DFT-LDA predicts that InScZnO4 [No. 160] has a C33 of 241.3 GPa, a C44 of 53.99 GPa, a Hill-averaged Poisson ratio of 0.351, a speed of sound (longitudinal, polycrystalline) of 6.595 km s⁻¹, a transverse elastic wave velocity in the polycrystal of 3.159 km s⁻¹ and an elastic-constant Debye temperature TD of 458.9 K. r2SCAN meta-GGA gives WSn2 [No. 181] a C33 of 271.2 GPa, a C44 of 70.86 GPa, a Hill-averaged Poisson ratio of 0.275, a speed of sound (longitudinal, polycrystalline) of 4.560 km s⁻¹, a transverse elastic wave velocity in the polycrystal of 2.541 km s⁻¹ and an elastic-constant Debye temperature TD of 313.3 K. GGA-PBEsol predicts that YCu2GaO4 [No. 164] has a C33 of 363.8 GPa, a C44 of 17.92 GPa, a Hill-averaged Poisson ratio of 0.379, a speed of sound (longitudinal, polycrystalline) of 5.710 km s⁻¹, a transverse elastic wave velocity in the polycrystal of 2.522 km s⁻¹ and an elastic-constant Debye temperature TD of 359.2 K. r2SCAN meta-GGA predicts that hexagonal CdTe has a C33 of 70.00 GPa, a C44 of 11.41 GPa, a Hill-averaged Poisson ratio of 0.348, a speed of sound (longitudinal, polycrystalline) of 3.226 km s⁻¹, a transverse elastic wave velocity in the polycrystal of 1.557 km s⁻¹ and an elastic-constant Debye temperature TD of 158.8 K. As measured, CdTe (F-43m) has a longitudinal speed of sound of 3.08 km/s. As measured, CdTe (cubic, F-43m) has a Debye temperature of 162 K (300 K). As measured, CdTe (zincblende, F-43m) has a Poisson's ratio of 0.41 and a transverse speed of sound of 1.7 km/s (300 K). GGA-PBE predicts that PbHfO2S [No. 123] (at p = 3 GPa) has a C33 of 198.6 GPa and a C44 of 31.87 GPa. revPBE gives WMoN2 [No. 156] a C33 of 619.8 GPa and a C44 of 45.89 GPa. GGA-PBE gives TiHfC2 [P4/mmm] a C33 of 509.4 GPa, a C44 of 165.6 GPa, a ħω_p (directional average) of 3.481 eV, an ab-plane unscreened plasma frequency of 3.454 eV, a Drude ħω_p (c-axis component) of 3.535 eV and a ρ × λ (directional average) of 25.47 10⁻¹⁶ Ω m². PBE+D3 gives wurtzite AlSb a C33 of 113.7 GPa, a C44 of 23.33 GPa, a Hill-averaged Poisson ratio of 0.268, a Vickers hardness (empirical model) of 4.407 GPa, a speed of sound (longitudinal, polycrystalline) of 4.693 km s⁻¹ and a transverse elastic wave velocity in the polycrystal of 2.642 km s⁻¹. Measurements on AlSb (F-43m) find a Poisson's ratio of 0.268 (isotropic average of measured elastic constants), a Knoop hardness of 4 GPa, a longitudinal speed of sound of 4.91 km/s and a transverse speed of sound of 2.84 km/s. GGA-PBE predicts that BaPbSn2O6 [P4/mmm] has a C33 of 254.3 GPa and a C44 of 80.72 GPa. GGA-PBE predicts that SrCaSn2O6 [No. 123] has a C33 of 284.9 GPa, a C44 of 70.67 GPa, a Hill-averaged Poisson ratio of 0.260, a speed of sound (longitudinal, polycrystalline) of 6.765 km s⁻¹, a transverse elastic wave velocity in the polycrystal of 3.855 km s⁻¹ and an elastic-constant Debye temperature TD of 534.1 K. GGA-PBEsol predicts that A-type Y2O3 has a C33 of 181.4 GPa and a C44 of 87.15 GPa. GGA-PBE gives CuAu-ordered InGaP2 [P-4m2] a C33 of 104.7 GPa, a C44 of 49.98 GPa, a Hill-averaged Poisson ratio of 0.255, a Vickers hardness (empirical model) of 5.901 GPa, a speed of sound (longitudinal, polycrystalline) of 5.229 km s⁻¹ and a transverse elastic wave velocity in the polycrystal of 2.999 km s⁻¹. GGA-PBE gives ScGaN2 [R-3m] a C33 of 404.3 GPa, a C44 of 73.93 GPa, a Hill-averaged Poisson ratio of 0.304, a speed of sound (longitudinal, polycrystalline) of 7.606 km s⁻¹, a transverse elastic wave velocity in the polycrystal of 4.034 km s⁻¹ and an elastic-constant Debye temperature TD of 610.1 K. GGA-PBEsol predicts that Ba2TiNbO6 [P4/mmm] has a C33 of 330.5 GPa and a C44 of 105.9 GPa. revPBE+D3(BJ) predicts that In2PSb [No. 160] has a C33 of 97.83 GPa and a C44 of 20.02 GPa. PBE+D3(BJ) gives WSSe [No. 164] a C33 of 67.75 GPa, a C44 of 21.69 GPa and a Hill-averaged Poisson ratio of 0.198. GGA-PBEsol predicts that rutile-type WO2 has a C33 of 543.9 GPa, a C44 of 156.0 GPa and a Hill-averaged Poisson ratio of 0.284. GGA-PBEsol predicts that Y2InN3 [No. 164] has a C33 of 311.2 GPa, a C44 of 81.67 GPa, a Hill-averaged Poisson ratio of 0.264, a speed of sound (longitudinal, polycrystalline) of 6.656 km s⁻¹, a transverse elastic wave velocity in the polycrystal of 3.767 km s⁻¹ and an elastic-constant Debye temperature TD of 521.5 K. GGA-PBEsol gives CsKBrI [No. 99] a C33 of 13.42 GPa, a C44 of 2.54 GPa, a Hill-averaged Poisson ratio of 0.295, a speed of sound (longitudinal, polycrystalline) of 2.212 km s⁻¹, a transverse elastic wave velocity in the polycrystal of 1.192 km s⁻¹ and an elastic-constant Debye temperature TD of 110.0 K. DFT-LDA gives Cs2RbTaO8 [No. 121] a C33 of 58.71 GPa and a C44 of 10.02 GPa. GGA-PBE predicts that ScAlN2 [No. 166] has a C33 of 492.6 GPa, a C44 of 131.8 GPa, a Hill-averaged Poisson ratio of 0.226, a speed of sound (longitudinal, polycrystalline) of 10.01 km s⁻¹, a transverse elastic wave velocity in the polycrystal of 5.955 km s⁻¹ and an elastic-constant Debye temperature TD of 911.1 K. DFT-LDA predicts that Pb3SSeTe [No. 156] has a C33 of 80.91 GPa, a C44 of 52.84 GPa, a Hill-averaged Poisson ratio of 0.269, a speed of sound (longitudinal, polycrystalline) of 3.494 km s⁻¹, a transverse elastic wave velocity in the polycrystal of 1.965 km s⁻¹ and an elastic-constant Debye temperature TD of 212.8 K. GGA-PBEsol predicts that Y3Sc2InAs6 [P3m1] has a C33 of 132.5 GPa, a C44 of 44.96 GPa, a Hill-averaged Poisson ratio of 0.280, a speed of sound (longitudinal, polycrystalline) of 4.967 km s⁻¹, a transverse elastic wave velocity in the polycrystal of 2.747 km s⁻¹ and an elastic-constant Debye temperature TD of 323.9 K. GGA-PBE predicts that In4GaP5 [No. 119] has a C33 of 93.50 GPa, a C44 of 44.03 GPa, a Hill-averaged Poisson ratio of 0.269, a Vickers hardness (empirical model) of 5.117 GPa, a speed of sound (longitudinal, polycrystalline) of 4.888 km s⁻¹ and a transverse elastic wave velocity in the polycrystal of 2.747 km s⁻¹.